DFT results

According to r2SCAN+D3(BJ), tetragonal cesium lithium zinc telluride (CsLiZnTe2) in I-4m2, no. 119 (remark: without LO-TO splitting) has a highest zone-center phonon of 337 cm⁻¹.

As measured, O2 Te1 (alpha-O2 Te1 tetragonal, P41212) at ambient pressure has a highest zone-centre phonon of 784 cm⁻¹ (single crystal, polarized Raman). At the GGA-PBEsol level, monoclinic O2 Te1 in C2, no. 5 (pressurized to 4.5 GPa) (remark: without LO-TO splitting) shows a highest zone-center phonon of 705 cm⁻¹.

According to HSE, MgCd2Zn4O7 in Cm (+0.5% biaxial strain in the (001) plane) (remark: without LO-TO splitting) has a highest zone-center phonon of 567 cm⁻¹.

According to r²SCAN, CaMg2PdPt in Cmcm (remark: without LO-TO splitting) has a highest zone-center phonon of 336 cm⁻¹.

At the GGA-PBEsol level, Sr2Cu3Ge in R-3m (remark: without LO-TO splitting) shows a highest zone-center phonon of 164 cm⁻¹.

At the HSE level, Zr2NiSi in P21/m (remark: without LO-TO splitting) shows a highest zone-center phonon of 353 cm⁻¹.

According to r²SCAN, In2AsSb in Pmm2 (remark: without LO-TO splitting) has a highest zone-center phonon of 215 cm⁻¹.

At the HSE level, orthorhombic Br2 Ca1 Cl2 Li2 in Cmmm, no. 65 (remark: without LO-TO splitting) shows a highest zone-center phonon of 310 cm⁻¹.

According to GGA-PBEsol, Cs4Li4Te3Se in I4mm (remark: without LO-TO splitting) has a highest zone-center phonon of 324 cm⁻¹.

According to r²SCAN, tetragonal B3 N2 P1 in I-4m2, no. 119 (biaxially strained by +0.75% in the (110) plane) (remark: without LO-TO splitting) has a highest zone-center phonon of 1039 cm⁻¹.

According to r²SCAN, RhPt3Zn4 in P4/mmm (remark: without LO-TO splitting) has a highest zone-center phonon of 232 cm⁻¹.

According to GGA-PBEsol, Ag3VTe4 in P-43m (-1% biaxial strain in the (110) plane) (remark: without LO-TO splitting) has a highest zone-center phonon of 257 cm⁻¹.

At the r²SCAN level, MoCo4 in I4/m (remark: without LO-TO splitting) shows a highest zone-center phonon of 246 cm⁻¹.

At the HISS+SOC level, orthorhombic magnesium selenide (MgSe2) in Pnnm, no. 58 (remark: without LO-TO splitting) shows a highest zone-center phonon of 302 cm⁻¹.

According to optB88-vdW, cubic Ag-Cu compound AgCu in Pm-3m, no. 221 (remark: without LO-TO splitting) has a highest zone-center phonon of 195 cm⁻¹.

According to r²SCAN, rhombohedral silver indium bismuth chloride (Ag2InBiCl6) in R3, no. 146 (remark: without LO-TO splitting) has a highest zone-center phonon of 251 cm⁻¹.

At the PET-OMat-S (machine-learned potential) level, SnSi3 in Pmmn (remark: without LO-TO splitting) shows a highest zone-center phonon of 485 cm⁻¹.

According to PET-MAD-S 1.6 (machine-learned potential), monoclinic sodium calcium hafnium telluride (Na2CaHfTe4) in P2/m, no. 10 (pressurized to 6 GPa) (remark: without LO-TO splitting) has a highest zone-center phonon of 247 cm⁻¹.

According to r²SCAN, In2Al3N5 in R-3m (at 2.5 GPa) (remark: without LO-TO splitting) has a highest zone-center phonon of 756 cm⁻¹.

According to r²SCAN, monoclinic calcium tantalum niobium oxide (CaTaNbO6) in Cm, no. 8 (remark: without LO-TO splitting) has a highest zone-center phonon of 863 cm⁻¹.

At the GGA-PBEsol level, trigonal aluminum scandium indium nitride (AlSc2In3N6) in P3m1, no. 156 (remark: without LO-TO splitting) shows a highest zone-center phonon of 647 cm⁻¹.

When MgTiO3 (R-3) is measured, the highest zone-centre phonon is 714 cm⁻¹ (powder, 293 K, Raman spectroscopy). According to MACE-MPA-0 (machine-learned potential), MgTiO3 perovskite in Pnma, no. 62 (remark: without LO-TO splitting) has a highest zone-center phonon of 779 cm⁻¹.

According to GGA-PBEsol, tetragonal Cu2 Hg1 Se4 Si1 in I-42m, no. 121 (remark: without LO-TO splitting) has a highest zone-center phonon of 399 cm⁻¹.

At the r2SCAN+D3(BJ) level, triclinic H4 In3 O4 Tl1 in P1, no. 1 (remark: without LO-TO splitting) shows a highest zone-center phonon of 4309 cm⁻¹.

At the MACE-MPA-0 (machine-learned potential) level, tetragonal La-Ir-In compound LaIr2In2 in I4/mmm, no. 139 (remark: without LO-TO splitting) shows a highest zone-center phonon of 201 cm⁻¹.

At the r²SCAN level, tetragonal zirconium hafnium titanium germanide (Zr4Hf3TiGe4) in I-42m, no. 121 (fixed Zr4TiNb3Ge4 cell) (remark: without LO-TO splitting) shows a highest zone-center phonon of 299 cm⁻¹.

At the GGA-PBEsol level, rhombohedral potassium sodium lead bromide (KNaPb2Br6) in R3, no. 146 (+1.6% strain applied along the [1-100] axis) (remark: without LO-TO splitting) shows a highest zone-center phonon of 145 cm⁻¹.

According to GGA-PBEsol, tetragonal strontium actinium gallium oxide (SrAcGaO4) in I4mm, no. 107 (fixed SrAcAlO4 cell) (remark: without LO-TO splitting) has a highest zone-center phonon of 683 cm⁻¹.

At the MACE-MPA-0 (machine-learned potential) level, AlB2-type ZrB2 (remark: without LO-TO splitting) shows a highest zone-center phonon of 713 cm⁻¹.

At the r²SCAN level, K2LaAgI6 in P-3m1 (remark: without LO-TO splitting) shows a highest zone-center phonon of 147 cm⁻¹.

At the r²SCAN level, orthorhombic Ca4 S2 Se1 Te1 in Pmmm, no. 47 (remark: without LO-TO splitting) shows a highest zone-center phonon of 268 cm⁻¹.

According to rVV10, rhombohedral magnesium gallium selenide (MgGa2Se4) in R-3m, no. 166 (remark: without LO-TO splitting) has a highest zone-center phonon of 297 cm⁻¹.